{"compound": "ThCr2Si2-type BaRu2As2", "space_group": "I4/mmm", "method": "PET-OMat-S (machine-learned potential)", "volume per atom [Å³ per atom]": 22.0}
{"compound": "orthorhombic Lu3Pt3In2Sn", "space_group": "#38", "method": "r2SCAN", "volume per atom [Å³ per atom]": 20.7}
{"compound": "tetragonal SrCaPbTiO6", "space_group": "#82", "method": "MACE-MPA-0 (machine-learned potential)", "volume per atom [Å³ per atom]": 13.3}
{"compound": "gupeiite (triiron silicide)", "method": "MACE-MPA-0 (machine-learned potential)", "volume per atom [Å³ per atom]": 11.2, "lab value": "volume = 11.24 Å³/atom (diffraction)"}
{"compound": "Mg5ZnO6", "space_group": "P31m", "method": "PBEsol", "volume per atom [Å³ per atom]": 11.9}
{"compound": "rhombohedral Hf3S5Se", "space_group": "#146", "method": "r2SCAN+D3(BJ)", "volume per atom [Å³ per atom]": 22.7}
{"compound": "NaCl-type lutetium nitride", "method": "RPBE", "volume per atom [Å³ per atom]": 13.9, "lab value": "volume = 13.53 Å³/atom (diffraction)"}
{"compound": "triclinic TaVO5", "space_group": "#1", "method": "PET-OMAD-S (machine-learned potential)", "volume per atom [Å³ per atom]": 12.9, "lab value": "TaVO5 (Pnma): volume = 16.19 Å³/atom (diffraction)"}